First-principles data

Q: What does r2SCAN+D3(BJ)-ATM+SOC give for GaAl2B2As5 (R3m)?
A: The hole mass (harmonic mean over directions) is 0.185 m_e.

Task: estimate the r2SCAN result for SnSi2Ge3 (#119) (-1% uniaxial strain along [001]).
Answer: energy relative to the unstrained cell 0.776 meV/atom and uniaxial stress, positive in tension -0.992 GPa

Task: estimate the r2SCAN+D3(BJ)-ATM result for RbB2NbO6 (#148) (remark: doubtful).
Answer: electron effective mass 1.04 electron masses

Q: What does PET-MAD-S 1.6 (machine-learned potential) give for Mg2SbH (#129) (remark: without LO-TO splitting)?
A: The highest zone-center phonon is 1174 cm⁻¹.

Task: estimate the PBEsol result for ordered Rb0.5Li0.5IO3 (#6).
Answer: electron effective mass 0.59 electron masses

Task: estimate the PBEsol result for CsHSe (Ama2) (remark: without LO-TO splitting).
Answer: highest zone-center phonon 2230 cm⁻¹

Task: estimate the PBEsol result for TaGaSrO5 (#15).
Answer: volume 13.6 Å³ per atom

Task: estimate the r2SCAN result for ZrLi2Se3 (#12).
Answer: formation energy -1.54 eV per atom

Q: What does r2SCAN+D4 give for ordered Mg0.5Zn0.5O (#31) (+1.6% biaxial strain in the (001) plane, other dimensions held)?
A: The energy relative to the unstrained cell is -3.639 meV/atom and the mean in-plane stress, positive in tension is 4.790 GPa.

Task: estimate the optB88-vdW+U result for Lu3MgO (#221).
Answer: calculated band gap 0.00 eV

Task: estimate the PBEsol result for AlBNP (#26).
Answer: formation energy -0.63 eV per atom

Q: What does PBEsol give for Y3LuAg2O4 (Amm2)?
A: The volume is 17.4 Å³ per atom.

Task: estimate the SCAN0 result for ZnBe3Te4 (#215).
Answer: calculated smallest direct gap 3.472 eV

Q: What does r2SCAN give for MoNa2O2Se2 (#15) (on the lattice of Na2MoO2S2)?
A: The calculated band gap is 1.40 eV.

Q: What does HSE06 give for ordered Sc0.5In0.5ZrN2 (#65)?
A: The density of states within about 0.2 eV of the Fermi level is 0.201 states/eV per atom.

Task: estimate the HSE06 result for NiZrP (#194).
Answer: calculated band gap 0.00 eV

Task: estimate the HSE06 result for NaHTe (P21/m).
Answer: calculated band gap 2.95 eV

Q: What does HISS give for AgAl4 (R-3m) (on the lattice of CoAl4)?
A: The calculated band gap is 0.00 eV.

Task: estimate the HSE06+D3(BJ) result for ordered CrS1.5Se0.5 (#156).
Answer: calculated smallest direct gap 0.840 eV

Task: estimate the r2SCAN result for Pt2Nb (#71) (+1.6% biaxial strain in the (001) plane, other dimensions held).
Answer: density of states within about 0.2 eV of the Fermi level 0.568 states/eV per atom, mean Fermi velocity 6.066 10⁵ m/s, energy relative to the unstrained cell 15.04 meV/atom and mean in-plane stress, positive in tension 9.027 GPa

Q: What does r2SCAN give for Au2MgO4 (#88)?
A: The volume is 11.8 Å³ per atom.

Task: estimate the r2SCAN result for Zn5Mg (#187) (on the lattice of MgAl5).
Answer: mean distance to the nearest neighbour 2.806 Å and mean distance from the Zn site to its 12 nearest neighbours 2.860 Å

Q: What does r2SCAN give for Ag3AuS2 (R32)?
A: The formation energy is -0.13 eV per atom.

Q: What does r2SCAN give for InCuGeS4 (#82) (+2% biaxial strain in the (100) plane)?
A: The lowest optical phonon at the zone centre (negative if imaginary) is 81.04 cm⁻¹, the mean electronic relative permittivity is 6.698 and the long-wavelength refractive index (mean over directions) is 2.588.

Q: What does HSE06 give for B2NP (#31) (-2.25% uniaxial strain along [010])?
A: The calculated smallest direct gap is 1.727 eV.

Q: What does r2SCAN give for InCu5 (#12)?
A: The lowest optical phonon at the zone centre (negative if imaginary) is 74.48 cm⁻¹.

Experimentally, RuGe (P213) has a band gap of 0.15 eV (B20 cubic, ceramic, electrical resistivity).
Q: What does B3PW91 give for B20 RuGe (remark: doubtful)?
A: The calculated band gap is 0.99 eV.

Task: estimate the r2SCAN+rVV10 result for W4SnS3Se7 (#156).
Answer: lowest optical phonon at the zone centre (negative if imaginary) 13.27 cm⁻¹

Q: What does r2SCAN give for Al5Cu (#164)?
A: The volume is 15.1 Å³ per atom.

Task: estimate the PBEsol result for Ni3ZnSr2Si4N2 (#21).
Answer: volume 14.8 Å³ per atom

Task: estimate the PET-MAD-S 1.6 (machine-learned potential) result for NbYGe (#129).
Answer: formation energy -0.75 eV per atom

Task: estimate the LDA result for kesterite ZnCu2GeTe4 (+1% biaxial strain in the (110) plane) (remark: without LO-TO splitting).
Answer: highest zone-center phonon 211 cm⁻¹